First-principles data

| Compound | Space group | System | Theory | Remark | Result | experiment |
|---|---|---|---|---|---|---|
| VW3Hf2C6 | P3m1 | - | r2SCAN+SOC | - | energy of formation -0.4 eV/atom | - |
| Be2Sn2PAs3 | C2 | +1.5% biaxial strain in the (001) plane | LDA | - | calculated band gap 0.6 eV | - |
| Ru3TaSi2 | P4/mmm | - | PBEsol | - | volume 13 Å³/atom | - |
| ordered Ga0.25Al0.75P0.25As0.75 | R3m | - | GW (G0W0 from HSE06) | - | calculated smallest direct gap 2.517 eV | - |
| TaZr2W2Mo | Amm2 | - | r²SCAN | - | phonon-limited resistivity at 300 K 33 μΩ cm | - |
| Ca3SnSe4 | P4/mmm | - | HSE06 | - | calculated band gap 0.7 eV | - |
| SbSeCl | C2/m | biaxially strained by +3% in the (100) plane | LDA | - | energy relative to the unstrained cell 7.171 meV/atom; mean in-plane stress, positive in tension 1.435 GPa | - |
| Sr2CdPSb | Cmc21 | - | r²SCAN | - | volume 30 Å³/atom | - |
| LaSnSbO6 | P312 | - | PBEsol | - | bulk modulus 136 GPa | - |
| AlB4N5 | Imm2 | at 3 GPa | HSE06 | - | calculated band gap 4.7 eV | - |
| AlMoNb4 | P4/mmm | - | r²SCAN | - | phonon-limited resistivity at 300 K 23 μΩ cm | - |
| GaSb | - | +3.6% [001]/[110] shear strain | PBEsol | - | calculated band gap 0.0 eV | unstrained GaSb (cubic, F-43m): band gap 0.7 eV (300 K) |
| Pb3CdSe2Te2 | R3m | - | r²SCAN | without LO-TO splitting | top optical phonon 144 cm-1 | - |
| Zn2MgN2 | P-3m1 | biaxially strained by +2% in the (0001) plane | PBEsol | - | calculated smallest direct gap 0.312 eV | - |
| ordered Zr0.5Hf0.5N | Pmmn | - | r²SCAN | - | density 10.45 g/cm³; mean distance to the nearest neighbour 2.248 Å; lattice constant a 3.216 Å; lattice constant b 4.556 Å; lattice constant c 6.461 Å; mean distance from the Hf site to its 6 nearest neighbours 2.255 Å | - |
| MgCsAs | P4/nmm | - | LDA | - | lowest optical phonon at the zone centre (negative if imaginary) 61.31 cm⁻¹ | - |
| tellurobismuthite (Bi2Te3) | - | - | rVV10 | - | volume 36 Å³/atom | volume 33.95 Å³/atom (diffraction) |
| Y2ZnTiO6 | R-3 | - | PBEsol | - | energy of formation -3.0 eV/atom | - |
| InTl2Sc3Te6 | C2/m | - | r²SCAN | - | volume 32 Å³/atom | - |
| Eu2O2Se | P-3m1 | -3% strain applied along the [11-20] axis | HSE06 | - | net moment 2.4 μB/atom | - |
| MgSiN2 | R3m | - | HSE06 | - | calculated band gap 2.9 eV | MgSiN2 (wurtzite-type superstructure, orthorhombic, Pna21): band gap 5.6 eV (powder, X-ray absorption and emission spectroscopy) |
| Cd2BeS3 | I-4m2 | - | PET-OMAD-S (machine-learned potential) | - | volume 21 Å³/atom | - |
| AlCu2Ag | I4/mmm | - | WC | - | density of states within about 0.2 eV of the Fermi level 0.306 states/eV per atom; mean Fermi velocity 9.977 10⁵ m/s | - |
| D022 Al3V | I4/mmm | +1.6% strain applied along the [100] axis | PBEsol | without LO-TO splitting | top optical phonon 384 cm-1 | - |
| NiIr2Ba | R3m | - | PBEsol | - | calculated band gap 0.0 eV | - |
| ordered In0.25Al0.75N | P3m1 | +1% strain applied along the [0001] axis | HLE17 | - | calculated smallest direct gap 1.724 eV | - |
| Hf4RhIn | P4/mmm | - | TPSS | - | volume 20 Å³/atom | - |
| Al2C | P-3m1 | - | HSE06+D3(BJ) | - | calculated band gap 0.0 eV | - |
| YLaO4 | P1 | - | HSE06 | - | calculated smallest direct gap 4.803 eV | - |
| ZnRh2Ba2 | R-3m | biaxially strained by -0.8% in the (0001) plane | PBEsol | - | lowest optical phonon at the zone centre (negative if imaginary) 28.18 cm⁻¹ | - |
| Ga3Al2As4Sb | R3m | - | r²SCAN | - | volume 24 Å³/atom | - |
| MgTe | F-43m | -3% biaxial strain in the (111) plane | r²SCAN | - | energy relative to the unstrained cell 13.21 meV/atom; mean in-plane stress, positive in tension -2.174 GPa | - |